Relaxed structures from a DFT study of interstitial Pt in PbZrO3 (Pbam)

They can include metastable forms and reference structures, such as a clean host or a free molecule. Learned potentials proposed many of the starting structures, and made any amorphous part.

A periodic cell (48 O, 16 Pb, 1 Pt and 16 Zr atoms, charge -4), relaxed in DD-RSH-CAM:
81
Lattice="-5.9157 0 8.2202 5.9157 0 8.2202 0 11.8259 0" pbc="T T T"
O -0.005 11.819 1.728
O 0.2 2.842 2.043
Zr 1.418 4.487 2.021
Zr -1.441 7.338 2.019
O -0.232 8.991 2.078
O -0.007 5.916 2.21
O -0.978 1.377 4.117
Pb 1.309 1.753 4.124
O 1.679 4.128 4.105
Pb -1.887 4.549 4.137
Pb 1.886 7.314 4.103
O -1.704 7.688 4.104
Pb -1.281 10.056 4.103
O 1.069 10.421 4.112
O -2.927 5.87 5.814
O 2.91 5.942 5.831
O -0.024 5.906 5.982
Zr -1.537 1.427 6.115
O -0.225 8.987 6.131
Zr 1.54 10.381 6.128
O -2.993 0.009 6.151
O 0.209 2.836 6.164
O -2.794 3.08 6.234
Zr 1.417 4.5 6.197
Zr -1.443 7.345 6.195
O 2.975 11.812 6.187
O 3.167 3.137 6.315
O -3.201 8.679 6.315
O 2.742 8.715 6.251
O -0.002 11.817 6.505
Pb 1.104 1.489 8.173
O -1.381 1.721 8.187
Pb 4.152 4.053 8.192
O -4.185 4.548 8.23
O 1.701 4.561 8.205
O -1.713 7.287 8.21
O 4.185 7.295 8.225
Pb -4.166 7.767 8.186
Pb 1.77 7.759 8.238
O -4.584 10.082 8.236
O 1.316 10.062 8.208
Pb -1.094 10.361 8.173
Pb -4.838 1.49 8.264
O 4.525 1.71 8.262
Pb -1.776 4.04 8.251
Pb 4.827 10.366 8.264
O 0.005 0.008 9.592
O 0.166 2.883 10.137
O -2.726 3.134 10.13
O 2.688 8.674 10.123
O 3.141 3.117 10.151
Zr 1.407 4.496 10.232
Zr -1.425 7.315 10.239
O -3.201 8.682 10.161
O 2.901 0.011 10.277
Zr 4.362 1.444 10.343
O 0.005 5.926 10.291
O -0.251 9 10.261
Zr -4.371 10.38 10.316
O -2.899 11.783 10.264
Zr -1.422 1.425 10.362
Zr 1.415 10.402 10.399
O -2.994 5.933 10.611
O 2.986 5.881 10.623
Pb 1.891 1.824 12.303
O -1.946 1.919 12.329
O 1.576 4.183 12.331
Pb -1.854 4.261 12.321
Pb 1.83 7.547 12.312
O -1.608 7.571 12.329
O 1.976 9.865 12.324
Pb -1.757 10.025 12.272
Pt -0.017 0.114 12.42
Zr -1.463 1.449 14.322
Zr 1.432 10.387 14.262
Zr 1.389 4.493 14.426
O -0.001 5.924 14.368
Zr -1.416 7.331 14.408
O -0.197 8.966 14.439
O 0.123 2.917 14.576
O -0.003 0.006 15.044

A periodic cell (48 O, 16 Pb and 16 Zr atoms), relaxed in DD-RSH-CAM with forces of up to 0.12 eV/Å left:
80
Lattice="-5.9157 0 8.2202 5.9157 0 8.2202 0 11.8259 0" pbc="T T T"
O 0 11.819 1.817
Zr 1.424 4.495 2.027
Zr -1.391 7.352 2.024
O -0.044 5.872 2.13
O -0.2 8.973 2.123
O 0.193 2.856 2.154
Pb -1.834 4.364 3.922
Pb 1.136 1.824 4.045
O -1.248 1.49 4.116
O 1.659 4.165 4.116
O -1.659 7.65 4.115
Pb -1.135 9.986 4.095
O 1.238 10.33 4.123
Pb 1.867 7.428 4.203
O 2.963 5.918 5.829
O -2.952 5.907 5.928
Zr -1.539 1.431 6.143
Zr 4.358 1.432 6.138
O 0.201 2.826 6.149
O 0.051 5.946 6.107
O -0.225 9.009 6.147
Zr -4.351 10.381 6.135
Zr 1.543 10.409 6.143
O 3.182 3.091 6.199
Zr 1.406 4.469 6.187
Zr -1.427 7.301 6.175
O 2.712 8.71 6.194
O -3.147 8.765 6.247
O -2.973 0.012 6.266
O -2.775 3.044 6.276
O 2.989 11.799 6.256
O 0.001 11.815 6.514
Pb -4.785 1.538 8.045
Pb 4.839 10.332 8.095
Pb 1.075 1.487 8.23
O -1.295 1.73 8.238
O 4.612 1.746 8.222
Pb -1.816 4.075 8.2
Pb 4.123 4.08 8.209
O -4.197 4.418 8.224
O 1.753 4.444 8.226
O -1.708 7.397 8.227
O 4.173 7.387 8.22
Pb 1.795 7.724 8.192
Pb -4.082 7.752 8.219
O -4.624 10.087 8.226
O 1.32 10.061 8.226
Pb -1.092 10.274 8.153
O 0.015 0.003 9.966
O 2.937 0.012 10.21
Zr 1.397 4.48 10.245
O -3.153 8.744 10.226
Zr -1.552 1.405 10.298
Zr 4.403 1.376 10.272
O 0.229 2.818 10.311
O -2.742 3.074 10.258
O 3.212 3.125 10.267
Zr -1.429 7.336 10.259
O 2.721 8.702 10.278
O -0.211 8.997 10.339
Zr -4.38 10.405 10.29
Zr 1.537 10.408 10.289
O -2.944 11.807 10.252
O 0.028 5.937 10.368
O -2.941 5.899 10.603
O 2.957 5.909 10.633
Pb 1.871 7.413 12.19
O -1.21 1.473 12.341
Pb 1.159 1.825 12.313
O 1.653 4.159 12.332
Pb -1.885 4.416 12.315
O -1.645 7.668 12.342
Pb -1.161 10.007 12.281
O 1.228 10.348 12.335
O -0.013 5.889 14.327
O 0.246 2.784 14.385
Zr 1.452 4.514 14.388
Zr -1.396 7.319 14.403
O -0.24 9.028 14.386
O 0.009 0.007 14.747

A periodic cell (48 O, 16 Pb, 1 Pt and 16 Zr atoms, charge +3, atomic moments summing to 0.9 μB), relaxed in r2SCAN with forces of up to 0.22 eV/Å left:
81
Lattice="-5.9157 0 8.2202 5.9157 0 8.2202 0 11.8259 0" pbc="T T T"
O 0.129 2.932 1.898
O -0.305 9.105 1.948
Zr -1.435 7.369 2.026
O 0.094 0.102 2.078
Zr 1.439 4.584 2.073
O -0.012 5.945 2.183
Pb -1.736 4.368 3.967
O -1.322 1.748 4.126
O 1.615 4.179 4.115
O -1.619 7.759 4.103
Pb -1.171 10.123 4.134
O 1.217 10.069 4.09
Pb 1.806 7.406 4.204
Pb 1.292 1.637 4.7
O 3.018 5.894 5.793
O -2.821 5.788 5.923
O 2.881 0.034 5.967
O 0.061 0.078 6.032
Zr -1.537 1.411 6.134
Zr 4.35 1.41 6.135
O 3.109 3.075 6.14
O 0.131 6.059 6.062
Zr -1.426 7.348 6.136
Zr -4.391 10.249 6.128
Zr 1.514 10.317 6.148
O -3.054 0.036 6.213
Zr 1.437 4.551 6.188
O 2.717 8.672 6.228
O 0.173 2.883 6.298
O -3.152 8.684 6.314
O -0.268 9.083 6.275
O -2.908 2.954 6.454
Pb -4.545 1.441 7.514
Pb -1.837 4.286 8.108
Pb 4.786 10.31 8.148
O -1.225 1.444 8.21
O 4.448 1.597 8.198
Pb 4.239 4.084 8.204
O 1.814 4.581 8.219
O -4.152 4.737 8.219
O -1.721 7.235 8.217
O 4.147 7.3 8.211
Pb -4.108 7.486 8.191
Pb 1.747 7.58 8.213
O -4.681 10.297 8.208
O 1.277 10.328 8.207
Pb 1.152 1.526 8.303
Pb -1.187 10.181 8.256
O -2.886 2.993 10.117
O -3.139 8.694 10.123
Pt -4.334 1.497 10.189
O 0.232 2.832 10.182
O 3.203 3.152 10.216
Zr 1.467 4.512 10.247
O 2.678 8.65 10.204
O -0.251 9.055 10.17
O 0.066 0.036 10.286
Zr -1.443 1.417 10.27
Zr 4.355 1.441 10.286
Zr -1.407 7.317 10.274
Zr -4.411 10.226 10.259
Zr 1.557 10.381 10.271
O -2.953 11.781 10.316
O 0.148 6.03 10.42
O 2.987 11.81 10.353
O -2.874 5.862 10.591
O 2.998 5.915 10.657
Pb 1.195 1.713 12.185
Pb 1.767 7.422 12.152
O -1.228 1.677 12.309
O 1.673 4.099 12.326
O -1.614 7.755 12.324
Pb -1.181 10.101 12.26
O 1.232 10.125 12.319
Pb -1.814 4.374 12.427
O 0.024 5.946 14.231
Zr 1.439 4.544 14.348
Zr -1.412 7.354 14.394
O 0.026 0.039 14.47
O 0.166 2.865 14.467
O -0.267 9.069 14.474

A periodic cell (48 O, 16 Pb, 1 Pt and 16 Zr atoms, charge -1, atomic moments summing to 0.6 μB), relaxed in r2SCAN with forces of up to 0.11 eV/Å left:
81
Lattice="-5.9157 0 8.2202 5.9157 0 8.2202 0 11.8259 0" pbc="T T T"
O -0.214 8.979 1.706
O 0.174 2.848 1.86
Zr 1.429 4.496 2.029
Zr -1.448 7.403 2.045
O 0.011 5.96 2.187
Zr 1.448 10.328 2.154
O -0.07 11.798 2.376
O -1.555 1.769 4.109
Pb 0.968 1.818 4.104
O 1.617 4.222 4.108
Pb -1.83 4.465 4.106
Pb 1.747 7.358 4.111
O -1.66 7.805 4.108
O 0.888 9.661 4.107
Pb -1.314 10.413 4.107
O -2.951 5.912 5.741
O -0.075 11.791 5.847
O 2.972 5.904 5.896
O 0.012 5.959 6.03
Zr 1.447 10.328 6.061
O -2.952 0 6.178
O 2.961 0.002 6.156
Zr -1.549 1.471 6.207
Zr 1.429 4.492 6.188
Zr -1.447 7.402 6.171
Zr -4.37 10.373 6.209
O 3.161 3.106 6.329
O 2.734 8.714 6.309
O 0.174 2.846 6.36
O -3.153 8.726 6.435
O -2.785 3.098 6.456
O -0.211 8.975 6.51
O 4.739 1.173 8.185
Pb -4.697 1.482 8.229
Pb 1.216 1.479 8.211
Pb 4.18 4.356 8.152
O -4.132 4.805 8.217
O 1.784 4.802 8.22
O -1.793 7.054 8.216
O 4.123 7.051 8.22
Pb 1.723 7.483 8.157
Pb -1.224 10.371 8.226
Pb 4.689 10.368 8.208
O 1.179 10.653 8.182
O -1.18 1.176 8.254
Pb -1.734 4.354 8.285
Pb -4.192 7.481 8.281
O -4.74 10.655 8.253
O 0.19 2.882 9.917
O 3.131 3.097 9.984
O 2.763 8.727 9.997
O -2.754 3.109 10.108
O -3.181 8.716 10.128
O -0.188 9.005 10.084
Zr 4.365 1.469 10.23
Zr -1.434 7.349 10.247
Zr 1.545 10.371 10.228
O -2.952 0 10.282
Zr 1.442 4.441 10.266
O 2.97 11.819 10.26
Zr -1.453 1.515 10.377
O 0.002 5.901 10.403
O -2.948 5.91 10.54
O 0.088 0.064 10.585
O 2.964 5.913 10.696
Pt -2.954 0.004 12.329
Pb 1.307 1.424 12.33
O -0.892 2.178 12.33
O 1.658 4.035 12.329
Pb -1.754 4.503 12.325
Pb 1.828 7.387 12.332
O -1.612 7.616 12.329
Pb -0.972 10.012 12.332
O 1.545 10.07 12.328
O 0.083 0.058 14.067
Zr -1.454 1.515 14.282
O 0.004 5.901 14.254
Zr 1.443 4.44 14.392
Zr -1.434 7.346 14.41
O -0.189 9.004 14.57
O 0.193 2.879 14.742

A periodic cell (48 O, 16 Pb, 1 Pt and 16 Zr atoms, charge -2), relaxed in r2SCAN with forces of up to 0.24 eV/Å left:
81
Lattice="-5.9157 0 8.2202 5.9157 0 8.2202 0 11.8259 0" pbc="T T T"
O 0.168 2.898 1.954
Zr 1.415 4.543 2.023
Zr -1.434 7.403 2.021
O -0.213 9.018 1.983
O 0.055 0.071 2.057
O -0.029 5.938 2.201
Pb -1.192 10.099 3.982
O -1.495 1.613 4.116
Pb 1.034 1.865 4.065
O 1.672 4.203 4.105
Pb -1.805 4.455 4.088
Pb 1.767 7.529 4.125
O -1.661 7.773 4.111
O 1.091 9.915 4.101
Pt 2.951 0.009 4.374
O -2.949 5.908 5.699
O 2.98 5.889 5.913
O -0.022 5.931 6.023
Zr -1.558 1.447 6.176
Zr 1.419 4.525 6.178
Zr -1.446 7.385 6.196
O 2.731 8.694 6.237
Zr -4.35 10.407 6.183
Zr 1.478 10.393 6.157
O -0.008 0.019 6.276
O 0.186 2.873 6.273
O -2.767 3.115 6.347
O 3.152 3.098 6.261
O -3.186 8.7 6.316
O -0.185 8.957 6.264
O -2.947 11.825 6.314
O 3.006 11.775 6.668
Pb 4.716 10.368 8.055
Pb -4.72 1.575 8.209
Pb 1.134 1.564 8.186
O 4.642 1.623 8.214
Pb 4.194 4.166 8.162
O -4.147 4.611 8.22
O 1.763 4.61 8.219
O -1.778 7.229 8.217
O 4.141 7.23 8.224
Pb 1.698 7.679 8.171
O -4.662 10.151 8.242
O 1.309 10.153 8.22
O -1.251 1.663 8.25
Pb -1.71 4.098 8.289
Pb -4.232 7.745 8.296
Pb -1.255 10.349 8.302
O -2.934 11.801 9.439
O 3.165 3.132 10.133
O 2.948 0.014 10.175
O 0.258 2.797 10.168
O -2.788 3.05 10.198
Zr 1.441 4.469 10.242
Zr -1.436 7.302 10.239
O 2.742 8.704 10.167
O -3.126 8.778 10.194
O -0.177 8.946 10.197
O -0.063 11.763 10.174
Zr -1.644 1.319 10.348
Zr 4.36 1.455 10.251
Zr 1.557 10.387 10.255
Zr -4.295 10.526 10.314
O 0.009 5.894 10.421
O -2.95 5.904 10.535
O 2.96 5.915 10.718
Pb 1.246 1.754 12.196
O -1.015 1.953 12.316
O 1.651 4.062 12.328
Pb -1.797 4.377 12.311
Pb 1.825 7.404 12.322
O -1.678 7.625 12.328
Pb -1.036 9.951 12.294
O 1.431 10.251 12.338
Zr -1.499 1.464 14.336
O 0.035 5.928 14.25
Zr 1.449 4.472 14.411
Zr -1.439 7.304 14.406
O 0.197 2.873 14.524
O -0.23 8.998 14.465
O 0.01 11.819 14.548
